{"compound": "Y3CuSiSe7", "space_group": "P63, hexagonal", "method": "DFT-r2SCAN", "energy of formation [eV per atom]": -1.53}
{"compound": "MnPtZn2", "space_group": "Fm-3m, cubic", "system": "double counting: fixed, bands: r2scan, kelvin: 600", "method": "r2SCAN+DMFT at 600 K with a fixed double counting, paramagnetic, with an assumed rate for phonons", "resistivity at 600 K by DMFT [μΩ cm]": 180, "paramagnet's Seebeck coefficient at 600 K by DMFT [μV/K]": 4}
{"compound": "karrooite (magnesium dititanate)", "method": "derived from AMSET without the carriers' screening of phonons (r2SCAN's bands fitted to HSE06's, with spin-orbit coupling), and from the phonons' Boltzmann equation (r2SCAN+U)", "peak figure of merit with holes at 300 K for the calculated lattice": 0.0329}
{"compound": "ordered Mg0.5Zn0.5Se(100) surface", "space_group": "Pmn21, orthorhombic", "method": "r2SCAN+rVV10", "surface energy [J/m²]": 0.58}
{"compound": "Ca3Al2Si3O12 garnet", "method": "DFT-HSE06", "calculated band gap [eV]": 7.13}
{"compound": "Zn2GaO2N", "space_group": "Cmc21", "method": "r2SCANh", "net moment [μB per atom]": 0.00}
{"compound": "Pd5ZnSe", "space_group": "P4/mmm, tetragonal", "method": "DFT-r2SCAN", "spin polarisation of the current, negative for the minority spin [%]": 0.00, "lowest plasma frequency of any direction [eV]": 2.59, "highest plasma frequency of any direction [eV]": 3.60, "resistivity times mean free path [10⁻¹⁶ Ω m²]": 29.1, "resistivity times mean free path, along the best axis [10⁻¹⁶ Ω m²]": 22.1, "resistivity times mean free path, along the worst axis [10⁻¹⁶ Ω m²]": 34.7}
{"compound": "Cs2HfTe3", "space_group": "Cmcm, orthorhombic", "method": "DFT-r2SCAN", "density [g/cm³]": 5.02, "energy above competing phases [meV/atom]": -23, "cohesive energy [eV/atom]": 3.67}
{"compound": "NbVB4", "space_group": "P6/mmm, hexagonal", "method": "isotropic Eliashberg theory in r2SCAN", "superconducting temperature by isotropic Eliashberg theory in r2SCAN [K]": 2.7}
{"compound": "Ca5Bi3", "space_group": "P63/mcm, hexagonal", "method": "r2SCAN+rVV10", "remark": "the magnetic order is undecided", "largest atomic moment [μB]": 0.07, "magnetisation [T]": 0.04, "size of the spin polarisation at Fermi level [%]": 20}
{"compound": "Cd2Zn2TeS3", "space_group": "C2, monoclinic", "method": "strained cells' levels (r2SCAN, without spin-orbit coupling)", "holes' deformation potential [eV]": 1.9}
{"compound": "strontium metagermanate", "space_group": "P-1, triclinic", "method": "DFT-HSE06", "calculated band gap [eV]": 5.36, "experiment": "SrGeO3 (cubic perovskite, Pm-3m): band gap 2.7 eV"}
{"compound": "Ho6BeS5(10-1) surface", "space_group": "C2/m, monoclinic", "method": "DFT-r2SCAN", "surface energy [J/m²]": 0.83}
{"compound": "AgTe3", "space_group": "Im-3m, cubic", "method": "DFT-r2SCAN", "bulk modulus [GPa]": 56}
{"compound": "Cr23C6-type Fe23B6", "space_group": "Fm-3m, cubic", "method": "DFT-r2SCAN", "shear modulus [GPa]": 91, "Young's modulus [GPa]": 235}
{"compound": "BiScO4", "space_group": "P2/c", "method": "DFT-HSE06", "energy of formation [eV per atom]": -1.97}
{"compound": "YTa2N4", "space_group": "Pnma, orthorhombic", "method": "DFT-r2SCAN", "net moment [μB per atom]": 0.00}
{"compound": "Cs2AgBiCl6 double perovskite", "space_group": "Fm-3m", "method": "phonons at Γ and the response to a field (r2SCAN)", "static permittivity, as AMSET was given it": 11.1, "polar phonon's effective energy [meV]": 19}
{"compound": "Sc3GaS6", "space_group": "R3, rhombohedral", "system": "temperature: 300, mass of: Ga, mass: 114.8", "method": "Boltzmann equation in r2SCAN, with Ga's mass set to 114.8", "share of the lattice thermal conductivity that is tunnelling between modes at 300 K by the Boltzmann equation in r2SCAN, with one element's mass changed [%]": 32.95, "share of the heat-carrying phonons' scattering that is by four-phonon collisions at 300 K by the Boltzmann equation in r2SCAN, with one element's mass changed [%]": 17.8, "free path beyond which half of the heat is carried at 300 K by the Boltzmann equation in r2SCAN, with one element's mass changed [nm]": 12.6, "lattice thermal conductivity along a at 300 K by the Boltzmann equation in r2SCAN, with one element's mass changed [W/(m K)]": 1.17, "lattice thermal conductivity along b at 300 K by the Boltzmann equation in r2SCAN, with one element's mass changed [W/(m K)]": 1.17, "lattice thermal conductivity along c at 300 K by the Boltzmann equation in r2SCAN, with one element's mass changed [W/(m K)]": 1.28}
{"compound": "MnZrO3", "space_group": "R-3", "system": "temperature: 300", "method": "Boltzmann equation in r2SCAN+U", "mean width of the phonons, as a share of their frequency, in r2SCAN+U at 300 K [%]": 2.7, "share of the lattice thermal conductivity that is tunnelling between modes at 300 K by the Boltzmann equation in r2SCAN+U [%]": 6.12}
{"compound": "SrCaTi2Ge2O10", "space_group": "P21, monoclinic", "method": "perturbation theory (r2SCAN)", "electronic permittivity, as AMSET was given it": 4.2}
{"compound": "strontium nickel molybdate", "space_group": "I4/m, tetragonal", "method": "DFT-HSE06", "calculated band gap [eV]": 3.38, "experiment": "Sr2NiMoO6 (I4/m): band gap 2.1 eV (nanostructure, optical absorption)"}
{"compound": "MgSn2O3", "space_group": "Pnma, orthorhombic", "method": "DFT-r2SCAN", "shear modulus [GPa]": 34, "Young's modulus [GPa]": 84}
{"compound": "AlB2-type scandium diboride", "space_group": "P6/mmm, hexagonal", "method": "isotropic Eliashberg theory in r2SCAN", "superconducting temperature by isotropic Eliashberg theory in r2SCAN, with any correction for spin-orbit coupling [K]": 0.1}
{"compound": "YAlTeO6", "space_group": "P-31c, trigonal", "method": "Boltzmann equation in the hybrid HSE06", "share of the lattice thermal conductivity that is tunnelling between modes at 300 K by the Boltzmann equation in HSE06 [%]": 2.66, "ratio of the best direction's lattice thermal conductivity to the worst's at 300 K by the Boltzmann equation in HSE06": 1.31, "lattice thermal conductivity in HSE06 at 300 K in the worst direction [W/(m K)]": 9.67, "mean width of the phonons, as a share of their frequency, at 300 K by the Boltzmann equation in HSE06 [%]": 0.90, "mean lattice thermal conductivity at 300 K by the Boltzmann equation in HSE06 [W/(m K)]": 11.69}
{"compound": "CaB2C2", "space_group": "I4/mcm", "method": "DFT-HSE06", "net moment [μB per atom]": 0.00}
{"compound": "Ba4P2O(010) surface", "space_group": "Cmce, orthorhombic", "method": "r2SCAN+rVV10", "surface energy [J/m²]": 0.56}
{"compound": "BeAl2S4", "space_group": "I-42m, tetragonal", "method": "DFT-r2SCAN", "net moment [μB per atom]": 0.00}
{"compound": "Ti8Al4CN3", "space_group": "P-3m1", "system": "(10-10) surface", "method": "DFT-r2SCAN", "work function [eV]": 4.00}
{"compound": "magnesium aluminium oxide spinel", "space_group": "Fd-3m, cubic", "system": "temperature: 300", "method": "DFT-HSE06", "lattice thermal conductivity in its best direction at 300 K by the Boltzmann equation in HSE06 [W/(m K)]": 36.05, "mean lattice thermal conductivity with one isotope of each element at 300 K by the Boltzmann equation in HSE06 [W/(m K)]": 36.61, "share of the heat-carrying phonons' scattering that is by four-phonon collisions at 300 K by the Boltzmann equation in HSE06 [%]": 2.6, "free path beyond which half of the heat is carried at 300 K by the Boltzmann equation in HSE06 [nm]": 88.5, "lattice thermal conductivity along a at 300 K by the Boltzmann equation in HSE06 [W/(m K)]": 36.05, "lattice thermal conductivity along b at 300 K by the Boltzmann equation in HSE06 [W/(m K)]": 36.05, "experiment": "thermal conductivity 0.15 W/(cm K) (spinel, single crystal, 298 K)"}
{"compound": "Cd2GeSiAs4", "space_group": "I-4", "method": "DFT-HSE06", "calculated band gap [eV]": 1.01}
{"compound": "AgIn2PSe2", "space_group": "I-4m2", "method": "G₀W₀@r2SCAN (with r2SCAN's spin-orbit coupling added)", "calculated least direct gap by G0W0 with spin-orbit coupling [eV]": 0.77, "calculated excess of the least direct gap over the band gap by G0W0 with spin-orbit coupling [eV]": 0.00}